Q: What does r2SCAN+rVV10 give for cubic antiperovskite Fe₃ZnC?
A: The atomic volume is 11.0 Å³/atom.

Task: estimate the MS-PBEl result for orthorhombic TiSi (titanium monosilicide) [Cmcm, No. 63].
Answer: atomic volume 14.9 Å³/atom

Q: What does hybrid DFT (HSE06) give for tetragonal Sr₂Ir₂AlSi [P4mm, No. 99]?
A: The atomic volume is 23.8 Å³/atom.

Q: What does hybrid DFT (HSE06) give for L12 CrPd₃ (remark: not the ground state)?
A: The atomic volume is 15.0 Å³/atom.

Q: What does hybrid DFT (HSE06) give for trigonal InGa₂N₂As [P3m1, No. 156]?
A: The atomic volume is 16.2 Å³/atom.

Q: What does hybrid DFT (HSE06) give for tetragonal Na₂Fe₂OS₂ [I4/mmm, No. 139]?
A: The atomic volume is 16.5 Å³/atom.

Q: What does DFT-PBEsol give for InAlPAs [P-4m2]?
A: The atomic volume is 24.1 Å³/atom.

Task: estimate the optPBE-vdW result for trigonal SiGeSb [P3̄m1, No. 164].
Answer: atomic volume 30.7 Å³/atom

Q: What does SCAN+rVV10 give for tetragonal NbRh₂Zn [I4/mmm, No. 139]?
A: The atomic volume is 14.3 Å³/atom.

Task: estimate the DFT (r2SCAN) result for orthorhombic ScSbO₄ [Cmmm, No. 65] ((010) plane strained biaxially by -3%).
Answer: atomic volume 11.3 Å³/atom

Q: What does DFT (r2SCAN) give for zinc blende SiGe (at a pressure of 4.5 GPa)?
A: The atomic volume is 20.3 Å³/atom.

Task: estimate the SOGGA11 result for monoclinic Ni₄AgSb [C2/m, No. 12].
Answer: atomic volume 14.3 Å³/atom

Q: What does MACE-MPA-0 (machine-learned potential) give for Pd3TeS3Se2 [Cm]?
A: The atomic volume is 20.4 Å³/atom.

Task: estimate the hybrid DFT (HSE06) result for monoclinic SnSi₂Ge₂ [Cm, No. 8].
Answer: atomic volume 23.8 Å³/atom

Q: What does optPBE-vdW give for CaNiCu4 [P-6m2]?
A: The atomic volume is 15.1 Å³/atom.

Q: What does DFT-PBEsol give for tetragonal Zr₅TiSn₂ [I4/mmm, No. 139]?
A: The atomic volume is 20.8 Å³/atom.

Q: What does r2SCAN+D3(BJ) give for monoclinic HfZrS₄ [P2/m, No. 10]?
A: The atomic volume is 22.8 Å³/atom.

In experiments on BaCu2O2 (I41/amd) at ambient pressure, the volume is 16.48 Å³/atom (diffraction).
Task: estimate the PET-MAD-S 1.6 (machine-learned potential) result for tetragonal BaCu₂O₂ [I4₁/amd, No. 141] (at a pressure of 3 GPa).
Answer: atomic volume 15.8 Å³/atom

Q: What does rev-vdW-DF2 give for tetragonal Ru₂IrSi₃ [P4/mmm, No. 123]?
A: The atomic volume is 12.9 Å³/atom.

Experiment gives RhO2F6 (P-1) a volume of 12.90 Å³/atom (diffraction).
Task: estimate the MACE-MPA-0+D3(BJ) (machine-learned potential) result for triclinic RhO₂F₆ [P1̄, No. 2].
Answer: atomic volume 16.0 Å³/atom

Task: estimate the DFT-PBEsol result for tetragonal HfGe₅N₈ [I4̄, No. 82].
Answer: atomic volume 12.0 Å³/atom

Task: estimate the r2SCAN+SOC result for orthorhombic Mg₃Hf₂TiZr₃Pd₃ [Cmm2, No. 35].
Answer: atomic volume 19.5 Å³/atom

Task: estimate the mBEEF result for orthorhombic LaInSe₃ [Pnma, No. 62].
Answer: atomic volume 27.1 Å³/atom

Task: estimate the hybrid DFT (HSE06) result for BaAuIn3 [I4mm].
Answer: atomic volume 28.0 Å³/atom